Compound & Space group & experiment & Functional & Volume after relaxation with a machine-learning interatomic potential instead of DFT [Å³ per atom] & E_f (MLIP energy and geometry, not DFT-relaxed) [eV atom⁻¹] & MLP-predicted formation energy with respect to competing phases for a structure relaxed by the MLP only, without DFT [meV/atom] \\
\hline
As2HfSr & R-3m, rhombohedral & - & a learned potential, on a structure that the potential relaxed and DFT didn't & 24.21 & -1.297 & -78 \\
B4GeRe3 & P-6m2, hexagonal & - & a learned potential, on a structure that the potential relaxed and DFT didn't & 10.46 & -0.221 & 92 \\
B5CSi & C2/m, monoclinic & - & a learned potential, on a structure that the potential relaxed and DFT didn't & 8.72 & -0.011 & 102 \\
Mo2Ti7 & P-6m2, hexagonal & - & a learned potential, on a structure that the potential relaxed and DFT didn't & 16.75 & 0.077 & 114 \\
BC5Sr2 & P1, triclinic & - & a learned potential, on a structure that the potential relaxed and DFT didn't & 16.31 & -0.226 & 14 \\
Al2Ni2ScSi & Cmmm, orthorhombic & - & a learned potential, on a structure that the potential relaxed and DFT didn't & 14.43 & -0.643 & 94 \\
AsNb4S & P4mm, tetragonal & - & a learned potential, on a structure that the potential relaxed and DFT didn't & 17.25 & -0.605 & 130 \\
Ta2Ir5Si & Cmcm & - & a learned potential, on a structure that the potential relaxed and DFT didn't & 14.53 & -0.549 & 184 \\
AgCaO2 & C2/m, monoclinic & - & a learned potential, on a structure that the potential relaxed and DFT didn't & 13.38 & -1.618 & 91 \\
BeMn2NiTiZr & Cm, monoclinic & - & a learned potential, on a structure that the potential relaxed and DFT didn't & 13.33 & -0.198 & 94 \\
B2O5Si & P2_1, monoclinic & - & a learned potential, on a structure that the potential relaxed and DFT didn't & 11.66 & -2.789 & 86 \\
MgSn24S53 & Cm & - & a learned potential, on a structure that the potential relaxed and DFT didn't & 23.47 & -0.485 & 41 \\
In4LiPbSb3 & P-43m, cubic & - & a learned potential, on a structure that the potential relaxed and DFT didn't & 31.41 & -0.126 & 97 \\
AuN2Re & P6_3/mmc, hexagonal & - & a learned potential, on a structure that the potential relaxed and DFT didn't & 11.53 & 0.166 & 190 \\
BrF4Li & P4/nmm, tetragonal & - & a learned potential, on a structure that the potential relaxed and DFT didn't & 15.49 & -1.567 & 54 \\
BiMn3Zr2 & P6_3/mmc, hexagonal & - & a learned potential, on a structure that the potential relaxed and DFT didn't & 17.41 & -0.123 & 138 \\
BBeH2O5Y & P2_1/c, monoclinic & - & a learned potential, on a structure that the potential relaxed and DFT didn't & 8.21 & -2.681 & 46 \\
Cu2MnTiO6 & Pn-3 & - & a learned potential, on a structure that the potential relaxed and DFT didn't & 9.45 & -1.753 & 86 \\
AuScTe3 & P2/m & - & a learned potential, on a structure that the potential relaxed and DFT didn't & 29.66 & -0.596 & 128 \\
YMn4B & P-6m2 & - & a learned potential, on a structure that the potential relaxed and DFT didn't & 13.92 & 0.029 & 213 \\
BeCaO2 & I-42d, tetragonal & - & a learned potential, on a structure that the potential relaxed and DFT didn't & 10.04 & -3.016 & 205 \\
diantimony tetroxide & C2, monoclinic & Sb2O4 (phase not stated): formation enthalpy -213 kcal/mol (298 K); SbO2 (Pna21): volume 12.81 Å³/atom (diffraction) & a learned potential, on a structure that the potential relaxed and DFT didn't & 14.99 & -1.404 & 196 \\
BiNbO4 & C2221 & BiNbO4 (P-1): volume 13.55 Å³/atom (diffraction) & a learned potential, on a structure that the potential relaxed and DFT didn't & 17.58 & -2.057 & 183 \\
BeAlSiBC3 & Pnma & - & a learned potential, on a structure that the potential relaxed and DFT didn't & 10.07 & -0.052 & 228 \\
Co5Pd10S2 & I-4m2 & - & a learned potential, on a structure that the potential relaxed and DFT didn't & 14.09 & -0.063 & 106 \\
BiSc3Te6 & P-1, triclinic & - & a learned potential, on a structure that the potential relaxed and DFT didn't & 30.93 & -1.079 & 27 \\
CaPt2Y & Cmcm, orthorhombic & - & a learned potential, on a structure that the potential relaxed and DFT didn't & 22.26 & -1.008 & 23 \\
As3CoMo2 & Imm2, orthorhombic & - & a learned potential, on a structure that the potential relaxed and DFT didn't & 15.68 & -0.187 & 144 \\
BaBi3 & C2/m, monoclinic & - & a learned potential, on a structure that the potential relaxed and DFT didn't & 36.50 & -0.579 & 21 \\
B4Be4Mo3 & I4/mmm, tetragonal & - & a learned potential, on a structure that the potential relaxed and DFT didn't & 8.79 & -0.286 & 38 \\
C4TaTc3Zr3 & I4mm, tetragonal & - & a learned potential, on a structure that the potential relaxed and DFT didn't & 12.95 & -0.626 & 100 \\
MnNaO3 & Pnma, orthorhombic & - & a learned potential, on a structure that the potential relaxed and DFT didn't & 9.72 & -1.477 & 278 \\